When InGaP2 (space group Pmn21) (+1.5% shear strain between [001] and [100]) is calculated with PBEsol, the strain energy is 0.515 meV per atom and the σ_shear is 0.486 GPa. When AlCo (space group Pm-3m, #221) (at the lattice parameters of HfCo) is calculated with PBE, the electronic DOS in a window of about ±0.2 eV centered on the Fermi energy is 0.892 states/eV per atom, the mean carrier speed at the Fermi energy is 3.297 10⁵ m/s, the spin polarization near the Fermi level is -1.05 % and the largest on-site spin moment is 0.625 μB. We ran PBE0@PBE on a two-dimensional crystal of CdBr2 and found that its E_vac − E_CBM is 3.45 eV. We ran GW (G0W0@PBE) on TlBiCl4 (space group Cmmm, #65) and found that its calculated minimum direct energy gap is 3.084 eV. We ran MACE-MPA-0 (machine-learned potential) on PdPtGe2 (space group Pmc21) and found that its polycrystalline shear modulus in the Voigt-Reuss-Hill approximation is 42.24 GPa, its isotropic Young's modulus in the Voigt–Reuss–Hill (VRH) scheme is 114.2 GPa and its relative energy E_rel (reference: P4mm structure) is -95.60 meV per atom. When wurtzite CdS is calculated with SevenNet-0 (machine-learned potential) (remark: doubtful: it includes the strain energy of another functional's geometry), the ΔHf is -0.63 eV atom⁻¹. In experiments on it, the formation enthalpy is -162 kJ/mol (α (hexagonal), 298 K). When BaSrV2O6 (space group P-6m2) (spins alternating (0001) planes) is calculated with PBEsol, the net magnetic moment μ is 0.00 μB/atom. We ran EDIP (force field) on BC8 Si and found that its mean atomic volume is 18.7 Å3/atom. Experimentally, it has a volume of 18.26 Å³/atom (diffraction). We ran PBEsol on Ga2S3 (space group R-3c, #167) (+3.6% biaxial strain parallel to (0001)) (remark: doubtful: the gap is so narrow that the bands may be crossed or inverted) and found that its calculated band gap is 0.14 eV. Measurements on unstrained Ga2S3 (Cc) find a band gap of 2.8 eV. When Ru2Si (space group Pnma, #62) (-1% biaxial strain parallel to (100)) is calculated with PET-OMat-S (machine-learned potential), the mean atomic volume is 13.1 Å3/atom. We ran WC on C15 CaRh2 (under 7.5 GPa pressure) and found that its mean atomic volume is 16.6 Å3/atom. We ran PBE on ordered Zr0.5Ti0.5Si2 (space group Amm2, #38) (-1% uniaxial strain parallel to [010]) and found that its N(EF) is 0.198 states/eV per atom, its strain energy is 1.022 meV per atom and its uniaxial normal stress (compression negative) is -2.015 GPa. We ran PBE on Ta3VO10 (space group Amm2, #38) and found that its density is 5.315 g/cm3, its mean NN distance is 1.838 Å, its a-axis lattice constant is 7.100 Å, its lattice parameter b is 7.080 Å, its unit-cell edge length c is 9.368 Å and its average of the 5 shortest interatomic distances from the V site is 1.831 Å. When GaAl2N3 (space group Cm, #8) (-3.6% uniaxial strain parallel to [100]) is calculated with HSE06@PBE, the calculated band gap is 4.48 eV. In the lab, GaAl2N3 (alloy, P63mc) shows a band gap of 4.87 eV (film, optical transmittance and reflectance). We ran PET-MAD-S 1.6 (machine-learned potential) on Ca4Bi2PN (space group Amm2, #38) and found that its mean atomic volume is 26.6 Å3/atom. When Sr3Si2As4 (space group C2/c) is calculated with PBEsol+D3 (remark: doubtful: it includes the strain energy of another functional's geometry), the ΔHf is -0.94 eV atom⁻¹. We ran r2SCAN on PbV2SnO7 (space group Ima2) and found that its net magnetic moment μ is 0.00 μB/atom. We ran rVV10 on SnHgTiTe4 (space group R3m) and found that its a-axis lattice constant is 4.200 Å, its unit-cell edge length c is 42.76 Å, its density is 6.694 g/cm3 and its mean NN distance is 2.903 Å. When Hf2CSi (space group R-3m, #166) is calculated with PBEsol (remark: doubtful: the k-mesh, or the interpolation on it, may be too coarse), the electronic DOS in a window of about ±0.2 eV centered on the Fermi energy is 0.358 states/eV per atom and the mean carrier speed at the Fermi energy is 5.809 10⁵ m/s. We ran PBEsol on VNbO4 (space group P-421m) and found that its mean atomic volume is 10.8 Å3/atom. We ran MACE-MPA-0 (machine-learned potential) on CoAgSi2 (space group Pmc2_1, #26) (-2% biaxial strain parallel to (100)) (remark: doubtful: it relaxed to a cell whose proportions differ from the given one's by over 8%) and found that its strain energy is 3.600 meV per atom and its ⟨σ∥⟩ (tension positive) is -2.185 GPa. We ran PBE on Al6P2As3Sb (space group Cm, #8) (+1.6% uniaxial strain parallel to [001]) (remark: without LO-TO splitting) and found that its highest Γ-point phonon frequency is 386 cm⁻¹. When Cu3Au-type Ni3Pt is calculated with SevenNet-l3i5 (machine-learned potential), the mean atomic volume is 12.2 Å3/atom. We ran LAK on Ni2H (space group R-3m) (+1% uniaxial strain along [0001]) and found that its net magnetic moment μ is 0.37 μB/atom. When ZrTaNbN3 (space group Imm2, #44) (-0.5% uniaxial strain parallel to [100]) is calculated with PET-OMat-S (machine-learned potential), the mean atomic volume is 11.3 Å3/atom. We ran PBE+rVV10L on NaCuI2O6 (space group Pc, #7) (remark: doubtful) and found that its hole effective mass (harmonic mean over directions) is 4.000 m0. When Ba3Sr3Mn2N6 (space group P-6) (+1.5% biaxial strain in the (0001) plane) is calculated with PBEsol, the mean atomic volume is 21.0 Å3/atom. When Zr2HfO6 (space group I4/mmm, #139) is calculated with WC, the calculated minimum direct energy gap is 3.579 eV. We ran PBE on wurtzite InP (space group P63mc) and found that its calculated minimum direct energy gap is 0.490 eV. Measurements on InP (P63mc) find a band gap of 1.42 eV (nanostructure, 300 K, photoluminescence). When ordered MoS1.5Se0.5 (space group P3m1, #156) (-3% uniaxial strain parallel to [0001]) is calculated with PET-MAD-S 1.6+D3(BJ) (machine-learned potential), the strain energy is 3.183 meV per atom and the uniaxial normal stress (compression negative) is -1.924 GPa. When ScN (space group P6_3/mmc, #194) is calculated with SevenNet-l3i5 (machine-learned potential), the elastic Debye temperature θD is 756.1 K. Experimentally, ScN (Fm-3m) has a Debye temperature of 721 K. When SbSi2TaO8 (space group I-4m2) is calculated with MACE-MPA-0 (machine-learned potential), the ΔHf is -2.51 eV atom⁻¹.